Simulation summary

Mg<sub>6</sub>SO<sub>3</sub>Se<sub>2</sub> (space group P1), P = 3 GPa
functional: r2SCAN+D3(BJ)-ATM
calculated bandgap energy: 3.5 eV

ordered Hf<sub>0.75</sub>Ti<sub>0.25</sub>C (space group Pm-3m)
functional: MS-PBEl
formation energy: -0.9 eV/atom

RbBaSb (space group P6<sub>3</sub>/mmc)
functional: r²SCAN
frequency of the lowest Γ-point optical mode (negative values denote imaginary frequencies): 53.40 cm⁻¹
Tr(κ<sub>L</sub>)/3 at 300 K: 1.030 W/(m·K)
in-plane (⊥ c) lattice thermal conductivity at 300 K: 1.012 W/(m·K)
c-axis component of the lattice thermal conductivity tensor at 300 K: 1.065 W/(m·K)
average κ<sub>L</sub> at 300 K (isotopically pure): 1.033 W/(m·K)

YNiB2 (space group Amm2), at 2 GPa
functional: HISS
calculated bandgap energy: 0.0 eV

ordered Sn<sub>0.25</sub>Ge<sub>0.75</sub>O<sub>2</sub> (space group Cmmm)
functional: r²SCAN
bulk modulus B<sub>0</sub>: 238 GPa

ordered InSe<sub>0.5</sub>S<sub>0.5</sub> (space group R3m)
functional: PBEsol
elastic stiffness constant C<sub>44</sub>: 17.36 GPa
Poisson's ratio (Voigt–Reuss–Hill average): 0.306
speed of sound (longitudinal, polycrystalline): 3.468 km s⁻¹
S-wave velocity of the polycrystalline material: 1.833 km s⁻¹
elastic Debye temperature θ<sub>D</sub>: 211.0 K

Hf<sub>2</sub>TiCoV<sub>4</sub>Ge<sub>4</sub> (space group Amm2), P = 15 GPa
functional: HSE06
calculated bandgap energy: 0.0 eV

PdSnSeS<sub>2</sub> (space group C2/m)
functional: rVV10
calculated bandgap energy: 0.7 eV

VCr<sub>3</sub> (space group Immm)
functional: PBEsol
remark: without LO-TO splitting
highest optical phonon frequency at Γ: 350 cm⁻¹

Mg<sub>4</sub>SSe<sub>2</sub>Te (space group Pmm2)
functional: HISS
bulk modulus B<sub>0</sub>: 50 GPa

BiScSeTe2 (space group R-3m)
functional: r2SCAN+rVV10
frequency of the lowest Γ-point optical mode (negative values denote imaginary frequencies): 14.99 cm⁻¹

MgCdZn<sub>2</sub>O<sub>4</sub> (space group P-42m)
functional: r²SCAN
calculated bandgap energy: 1.3 eV

IrPdO<sub>2</sub> (space group R-3m)
functional: PBEsol
elastic stiffness constant C<sub>13</sub>: 187.5 GPa
elastic stiffness constant C<sub>33</sub>: 386.8 GPa
elastic stiffness constant C<sub>44</sub>: 37.31 GPa
intraband plasma frequency ω<sub>p</sub> (isotropic average): 2.953 eV
unscreened plasma energy in the basal plane: 3.576 eV
direction-averaged resistivity scaling figure of merit (ρ<sub>0λ</sub>): 25.64 10⁻¹⁶ Ω m²

Bi<sub>3</sub>S<sub>3</sub>O<sub>2</sub> (space group I4/mmm)
functional: rVV10
average volume per atom: 22 Å^3/atom
experiment: volume = 20.31 Å³/atom (diffraction)

monoclinic ordered NaAlS0.5Te0.5Se (space group C2)
functional: PBEsol
formation energy: -1.0 eV/atom

AgZnVO<sub>4</sub> (space group I-4), (100) in-plane biaxial strain of +1.6%, no out-of-plane cell relaxation
functional: HISS
calculated bandgap energy: 4.8 eV